Calculated properties

* bct Sn (I4/mmm), +1.2% biaxial strain in the (110) plane: GFN1-xTB (tight binding) (remark: doubtful: it relaxed to a cell whose proportions differ from the given one's by over 8%) volume 20.2 Å³ per atom [lab value: unstrained Sn (I4/mmm): volume = 29.51 Å³/atom (diffraction)]
* Ge3Si3N8 (C2, no. 5), +0.8% uniaxial strain parallel to [001]: MACE-MPA-0 (machine-learned potential) volume 10.7 Å³ per atom
* RuCoNi2Si8 (ruthenium cobalt nickel silicide) (P2/m, no. 10), under 7.5 GPa: GFN1-xTB (tight binding) volume 14.1 Å³ per atom
* Ga2Al3As5 (I-4m2), at 6 GPa: PBE volume 21.9 Å³ per atom
* CsCl-type lithium auride (Pm-3m, no. 221), (111) biaxial strain, ε = +3%: PBEsol volume 14.9 Å³ per atom
* niggliite (PtSn): LDA+SOC volume 19.6 Å³ per atom [lab value: volume = 19.81 Å³/atom (diffraction)]
* ZnFeNiO4 (zinc iron nickel oxide) (Imma, no. 74), (100) biaxial strain, ε = +0.5%: PBE volume 10.2 Å³ per atom
* CaZn2P2 (calcium zinc phosphide) (P-3m1, no. 164): PBEsol volume 18.5 Å³ per atom [lab value: volume = 19.31 Å³/atom (diffraction)]
* HgZn3S4 (mercury zinc sulfide) (P3m1, no. 156): PET-OMat-S (machine-learned potential) volume 21.8 Å³ per atom
* Al4TeSe2S (Cm): PET-OMat-S (machine-learned potential) volume 25.1 Å³ per atom
* GaAlP2 (gallium aluminum phosphide) (P3m1, no. 156): GFN1-xTB (tight binding) volume 21.9 Å³ per atom
* rock-salt cesium fluoride (Fm-3m, no. 225): PBE+D3(BJ) volume 27.6 Å³ per atom [lab value: volume = 27.11 Å³/atom (diffraction)]
* beta-copper(I) chloride: GFN1-xTB (tight binding) volume 20.9 Å³ per atom [lab value: volume = 21.25 Å³/atom (diffraction)]
* In2YAl3N6 (indium yttrium aluminum nitride) (Cm, no. 8): SevenNet-0 (machine-learned potential) volume 13.5 Å³ per atom
* CdZn3S3Se (P3m1): PET-OMat-S (machine-learned potential) volume 22.5 Å³ per atom
* KCoFeF6 (potassium cobalt iron fluoride) (P321, no. 150): PBE+U volume 14.9 Å³ per atom
* ZnSn3O4 (zinc tin oxide) (I4mm, no. 107): PBE+U+D3(BJ)-ATM volume 17.2 Å³ per atom
* Cs2NaInI6 (cesium sodium indium iodide) (P4/mmm, no. 123): PBEsol volume 43.4 Å³ per atom
* NbSeTe (P-6m2, no. 187): PBE+D3(BJ) volume 23.2 Å³ per atom
* molybdenum diarsenide (I4/mmm, no. 139): rev-vdW-DF2 volume 16.6 Å³ per atom [lab value: MoAs2 (C2): volume = 16.77 Å³/atom (diffraction)]
* AgCuAu2Sn2 intermetallic (Immm, no. 71), (010) biaxial strain, ε = +2%: vdW-DF-cx (remark: doubtful: it relaxed to a cell whose proportions differ from the given one's by over 8%) volume 19.4 Å³ per atom
* TiMoCu4 (F-43m): PBEsol volume 12.8 Å³ per atom
* Si4GeCSn2 (Cm, no. 8): PBEsol volume 20.7 Å³ per atom
* NiCu intermetallic (Cmmm, no. 65): PBEsol volume 10.9 Å³ per atom